First-principles data

IrV3O8 (C2/m) / MACE-MPA-0 (machine-learned potential) / K0 211 GPa
K2BiNbO6 (Fm-3m), pressurized to 2 GPa / r2SCAN meta-GGA / volume 13.4 Å³/atom
Pt2Si (I4/mmm), +1.2% biaxial strain in the (110) plane / MACE-MPA-0 (machine-learned potential) (remark: doubtful) / volume 15.8 Å³/atom; vs experimental value: unstrained Pt2Si (I4/mmm): volume 15.49 Å³/atom (diffraction)
GaVCGe (P3m1) / r2SCAN meta-GGA / electronic density of states near the Fermi level (within about 0.2 eV) 0.384 states/eV per atom / spin polarization near the Fermi level -7.71 % / maximum local spin moment 1.535 Bohr magnetons
SiC (P63/mmc), pressurized to 8 GPa / DFT-LDA (remark: without LO-TO splitting) / ω_max(Γ) 1066 cm-1; vs experimental value: SiC (3-layer polytype, F-43m) at ambient pressure: highest zone-centre phonon 795 cm⁻¹ (Raman)
TaVRu2 (P4/mmm), -1.5% biaxial strain in the (001) plane / r2SCAN meta-GGA / lattice constant a 2.899 angstrom / unit-cell parameter c 6.853 angstrom / density 12.51 g/cm3 / mean nearest-neighbour distance 2.605 angstrom / min. Ru–1NN distance 2.532 angstrom / maximum distance from Ru to its first-shell neighbors 2.973 angstrom
Cd7ZnS4Te4 (R3m) / PET-OMat-S (machine-learned potential) / K0 42 GPa
ordered Zr0.25Ti0.75O2 (C222), +1.5% axial strain in the [010] direction / PBEsol+U / CBM effective mass 0.75 mₑ
ordered InP0.4As0.6 (R3m) / r²SCAN+rVV10 / calculated minimum vertical band gap 0.154 eV; vs experimental value: InP0.4As0.6 (alloy, F-43m): band gap 0.79 eV (film, 77 K, photoluminescence)
ordered Hf0.5Ti0.5Te2 (P-3m1) / optB88-vdW (remark: doubtful: it includes the strain energy of another functional's geometry) / ΔEf -0.76 eV atom⁻¹
WVSe4 (P21/c), nonmagnetic calculation / r²SCAN+rVV10 / calculated bandgap 0.00 eV
BaPb3 (R-3m), biaxially strained by -0.75% in the (0001) plane / DFT (PBEsol) (remark: doubtful) / energy difference ΔE with respect to the unstrained lattice 0.728 meV atom⁻¹
orthorhombic perovskite BaTiO3, biaxially strained by +2% in the (001) plane / rigid-ion Morse (force field) (remark: doubtful) / volume 13.2 Å³/atom; vs experimental value: unstrained BaTiO3 (Amm2): volume 12.87 Å³/atom (diffraction)
VOCl (Pmmn), biaxially strained by +1.5% in the (001) plane / r²SCAN+D3(BJ) (remark: without LO-TO splitting) / ω_max(Γ) 550 cm-1
ReMoO6 (P4212) / DFT-LDA (remark: doubtful) / ΔEf -2.10 eV atom⁻¹
In2AlSb3 (P3m1), +2% uniaxial strain along [11-20] / DFT (PBE) / energy difference ΔE with respect to the unstrained lattice 2.112 meV atom⁻¹ / axial stress under uniaxial loading (tensile positive) 1.043 GPa
MgZn4Se3Te2 (R3m) / PET-OMat-S (machine-learned potential) / single-crystal elastic constant C44 17.13 GPa / Hill-averaged Poisson ratio 0.308 / polycrystalline longitudinal sound velocity 3.921 km s⁻¹ / aggregate shear-wave velocity VS 2.064 km s⁻¹ / ΘD (elastic) 229.9 K
cubic KAlO2, at the lattice parameters of RbAlO2 / HSE06@PBE / calculated minimum vertical band gap 4.548 eV
ordered Mg0.25Zn0.75O (Amm2) / DFT (PBEsol) / lattice constant a 3.236 angstrom / b lattice parameter 6.451 angstrom / unit-cell parameter c 9.079 angstrom / density 4.985 g/cm3 / mean nearest-neighbour distance 1.969 angstrom / min. O–1NN distance 1.961 angstrom
CsTlIBr (P4/mmm) / HSE06 hybrid DFT / calculated minimum vertical band gap 3.417 eV
Na2SeO4 (Fddd), at the lattice parameters of Na2SO4 / PBE0@PBE / calculated minimum vertical band gap 6.388 eV
A15 V3Al, FM ordering / DFT (PBE) / total magnetic moment per atom 0.23 μB/atom
NiRh4Al5 (P4/m) / BLYP / calculated bandgap 0.00 eV
GeTaCSn (P3m1) / SevenNet-l3i5 (machine-learned potential) / single-crystal elastic constant C44 20.45 GPa / Hill-averaged Poisson ratio 0.401 / polycrystalline longitudinal sound velocity 3.835 km s⁻¹ / aggregate shear-wave velocity VS 1.557 km s⁻¹ / ΘD (elastic) 195.4 K
L21 Co2FeSn / PET-OMat-S (machine-learned potential) / isotropic shear modulus μ (Hill approximation) 45.54 GPa / E_VRH 124.4 GPa / single-crystal elastic constant C11 181.4 GPa / single-crystal elastic constant C12 141.6 GPa / single-crystal elastic constant C44 78.48 GPa / Hill-averaged Poisson ratio 0.366
VSnS3Se (P3m1) / PBE+D3(BJ) / spin polarization near the Fermi level 88.84 % / maximum local spin moment 1.113 Bohr magnetons
willemite-II Si3N4 (I-43d) / r²SCAN+D3(BJ) (remark: doubtful: it includes the strain energy of another functional's geometry) / relative energy E_rel (reference: P63/m structure) 87.77 meV atom⁻¹
Re2Ag (Fmmm) / DFT (PBEsol) (remark: without LO-TO splitting) / ω_max(Γ) 210 cm-1
Ni2AuSn (P4/mmm) / r2SCAN meta-GGA (remark: doubtful) / energy per atom referenced to the Fm-3m atomic arrangement 20.12 meV atom⁻¹
β-InSe, biaxially strained by -4.5% in the (0001) plane / GW (G0W0 from PBE) / calculated minimum vertical band gap 1.810 eV; vs experimental value: unstrained InSe (P63/mmc): band gap 1.34 eV (12 K, photoluminescence)
Sn2GeS3 (P-3m1) / DFT (PBEsol) / ΔEf -0.45 eV atom⁻¹
ordered Sn0.2Si0.8C (I-4m2) / DFT (PBEsol) / lattice constant a 3.170 angstrom / unit-cell parameter c 22.55 angstrom / density 4.265 g/cm3 / mean nearest-neighbour distance 1.923 angstrom / min. Sn–1NN distance 2.118 angstrom / maximum distance from Sn to its first-shell neighbors 2.118 angstrom